First-principles data

| Formula | Symmetry | Case | Theory | Remark | Result | experiment |
|---|---|---|---|---|---|---|
| AlCo | Pm-3m | fixed IrAl cell | LDA | - | magnetic moment 0.0 μB/atom | - |
| HgMoRb2F6 | Fm-3m | - | vdW-DF-cx | doubtful: it includes the strain energy of another functional's geometry | formation energy -2.4 eV/atom | - |
| FeCoPd | P3m1 | - | SevenNet-0 (machine-learned potential) | doubtful: it relaxed to a cell whose proportions differ from the given one's by over 8%; without LO-TO splitting | highest zone-center phonon 357 cm-1 | - |
| InGa2As2Sb | Imm2 | -1% biaxial strain in the (001) plane | LDA | - | energy relative to the unstrained cell 1.539 meV/atom; mean in-plane stress, positive in tension -0.975 GPa | - |
| ThRb2F6 | P-62m | - | GGA-PBEsol | without LO-TO splitting | highest zone-center phonon 439 cm-1 | - |
| Ge | Ia-3 | - | PET-MAD-S 1.6 (machine-learned potential) | - | bulk modulus 60 GPa | Ge (diamond, Fd-3m): bulk modulus = 77.2 GPa (298 K) |
| TiSrO3 | P4mm | - | MACE-MPA-0 (machine-learned potential) | - | volume 12 Å³/atom | TiSrO3 (Pm-3m): volume = 11.85 Å³/atom (diffraction) |
| ordered Hf0.5Ti0.5Te2 | Cmmm | - | TPSS | doubtful: it includes the strain energy of another functional's geometry | formation energy -0.6 eV/atom | - |
| Cu3TaAs2I2 | Cmm2 | +1.5% biaxial strain in the (010) plane | GGA-PBEsol | - | lattice constant a 8.192 Å; lattice constant b 8.068 Å; lattice constant c 5.886 Å; density 6.618 g/cm³; mean distance to the nearest neighbour 2.461 Å; shortest distance from Cu to its first shell of neighbours 2.389 Å | - |
| FeCoTl2F7 | Imma | - | r²SCAN | - | largest spin moment on one atom 4.250 μB | - |
| ZrHfSe2Te2 | - | nanosheet | GGA-PBEsol | - | work function 5.0 eV | - |
| Pt6VSi6 | P6/mmm | pressure: 10 GPa | GGA-PBEsol | - | magnetic moment 0.2 μB/atom | - |
| NiCoIrNb | Pmmm | - | PET-OMat-S (machine-learned potential) | - | shear modulus (Hill average) 125.7 GPa; Young's modulus (Hill average) 319.8 GPa; Poisson's ratio (Hill average) 0.272; longitudinal speed of sound in a polycrystal 5.662 km/s; transverse speed of sound in a polycrystal 3.168 km/s; elastic Debye temperature 442.6 K | - |
| Pt3Ti2Zr2Si5 | C2 | - | SCAN | - | theoretical band gap 0.0 eV | - |
| NiCrB3 | Cmcm | - | GGA-PBE | - | volume 8 Å³/atom | - |
| ZrAg2BaTe4 | Cmm2 | pressure: 4 GPa | GGA-PBEsol | - | hole mass (harmonic mean over directions) 0.449 m_e | - |